Calculated properties

r2SCAN gives LaAlO3 (space group Cmcm, orthorhombic) a C44 of 81.5 GPa, a C55 of 76.5 GPa and a C66 of 46.8 GPa. r2SCAN gives EuPt4B (space group P6/mmm, hexagonal) a volume per atom of 16.5 Å³ per atom. Experiment gives it a volume of 16.94 Å³/atom (293 K, diffraction).